Computed values

Task: estimate the GGA-PBEsol result for Hf2O [P42/mnm].
Answer: density of electronic states g(E) within roughly 0.2 eV on either side of the Fermi level 0.435 states/eV per atom, Drude ħω_p (rms average over x, y and z) 4.002 eV, bare in-plane plasma frequency ω_p,ab 3.955 eV, unscreened plasma frequency along c 4.093 eV, (ρλ)_avg over directions 14.94 10⁻¹⁶ Ω m² and ρλ perpendicular to the c-axis 15.53 10⁻¹⁶ Ω m²

Q: What does HSE12s give for PbSbO2Br [I4mm]?
A: The calculated lowest direct band-gap energy E_dir is 3.140 eV.
Experiment gives PbSbO2Br (alloy, I4/mmm) a band gap of 2.67 eV (UV/Vis diffuse reflectance).

Task: estimate the r²SCAN result for Fe6InPb5 [Imm2].
Answer: formation energy from the elements 0.26 eV per atom

Q: What does PET-MAD-S 1.6 (machine-learned potential) give for Ca3CuAg2 [P4/mmm]?
A: The VRH shear modulus G is 18.30 GPa, the Young's modulus E in the Hill approximation is 48.13 GPa, the elastic constant C11 is 63.55 GPa, the elastic constant C12 is 31.14 GPa, the elastic constant C13 is 34.46 GPa and the elastic constant C33 is 62.68 GPa.

Task: estimate the HSEsol result for CoNi3Pd2 [P3m1] (using the CoNi3Cu2 cell parameters).
Answer: calculated E_gap 0.00 eV

Q: What does r²SCAN give for half-Heusler TiPtGe ((110)-plane biaxial strain: +3%)?
A: The ε(0) is 23.9.

Task: estimate the optPBE-vdW result for TiZnAl [P-6m2] (using the TiZnGa cell parameters).
Answer: lowest Γ-point phonon frequency excluding acoustic modes (imaginary reported as negative) 101.2 cm^-1

Task: estimate the TASK result for MgZn3Se3Te [P3m1].
Answer: electron band mass 0.19 m₀

Q: What does r²SCAN give for ordered AlP0.25As0.75 [Amm2] (pressure: 4 GPa)?
A: The volume per atom is 21.3 Å^3/atom.

Q: What does GGA-PBEsol give for wurtzite BP [P63mc] (+2% axial strain in the [11-20] direction)?
A: The lowest Γ-point phonon frequency excluding acoustic modes (imaginary reported as negative) is 207.6 cm^-1, the direction-averaged lattice contribution to the thermal conductivity at 300 K is 382.4 W/(m K), the κ_lat ⊥ c at 300 K is 401.9 W/(m K), the lattice thermal conductivity in the c direction at 300 K is 343.4 W/(m K) and the isotopically pure lattice thermal conductivity κ_pure at 300 K, averaged over x, y and z is 413.7 W/(m K).
Experimentally, unstrained BP (F-43m) has a thermal conductivity of 540 W/(m K). Experimentally, unstrained BP (zincblende, F-43m) has a thermal conductivity of 4.6 W/(cm K).

Task: estimate the revM06 result for SnSi7 [R3m].
Answer: calculated lowest direct band-gap energy E_dir 2.270 eV

Task: estimate the GGA-PBEsol result for Zn4Se3Te [P3m1] (remark: without LO-TO splitting).
Answer: highest-frequency Γ mode without LO–TO splitting 234 cm^-1

Q: What does DFT-LDA give for ordered Ga0.2Al0.8N [I-4] (pressure: 2.5 GPa)?
A: The calculated lowest direct band-gap energy E_dir is 3.640 eV.

Task: estimate the GGA-PBEsol result for In3Al2P4N [Imm2] (remark: doubtful).
Answer: average electronic part of the relative permittivity 10.31, direction-averaged lattice contribution to the thermal conductivity at 300 K 15.21 W/(m K), isotopically pure lattice thermal conductivity κ_pure at 300 K, averaged over x, y and z 15.24 W/(m K) and long-wavelength index of refraction (isotropic average) 3.211

Task: estimate the r²SCAN result for K2PbHfTe4 [P2/m].
Answer: ρ 5.725 g/cc, average nearest-neighbor distance 3.111 Å, lattice constant a 7.926 Å, b-axis length 4.404 Å, c-axis lattice parameter 8.448 Å and β (conventional cell) 106.6 °

Q: What does r²SCAN give for Ca3MgCu2 [P4/mmm] ((100)-plane biaxial strain: -1%)?
A: The volume per atom is 24.8 Å^3/atom.

Task: estimate the mTASK result for chalcopyrite ZnGeAs2 [I-42d] ((110)-plane biaxial strain: +1.2%).
Answer: calculated E_gap 0.97 eV
In the lab, unstrained ZnGeAs2 (chalcopyrite, I-42d) shows a band gap of 1.15 eV (at Γ).

Task: estimate the r²SCAN result for LaCuGa [C2/m].
Answer: formation energy from the elements -0.48 eV per atom

Q: What does HSE give for Hg3Zn5S5Se3 [P3m1]?
A: The calculated E_gap is 0.76 eV.

Task: estimate the PBEsol+SOC result for Fe5SiAs [P4/mmm].
Answer: total magnetic moment per atom 1.27 μ_B/atom

Task: estimate the r²SCAN result for ordered Ga0.4Al0.6N [Imm2] (pressure: 15 GPa).
Answer: longest N–X distance (X = first-shell neighbor) 1.921 Å and ΔV/V_0 -6.189 %

Task: estimate the TPSS result for Si4C3Ge [P-43m] (+0.5% biaxial strain in the (001) plane).
Answer: density of electronic states g(E) within roughly 0.2 eV on either side of the Fermi level 0.136 states/eV per atom

Q: What does GGA-PBEsol give for wurtzite ZnO [P63mc] (+2.4% biaxial strain in the (10-10) plane, other dimensions held) (remark: without LO-TO splitting)?
A: The highest-frequency Γ mode without LO–TO splitting is 497 cm^-1.
Experiment gives unstrained ZnO (P63mc) a highest zone-centre phonon of 551.7 cm⁻¹ (single crystal, 10 K, inelastic neutron scattering).

Task: estimate the GGA-PBEsol result for Fe2Co3 [I4/mmm].
Answer: lattice constant a 2.787 Å, c-axis lattice parameter 13.96 Å, ρ 8.835 g/cc and average nearest-neighbor distance 2.394 Å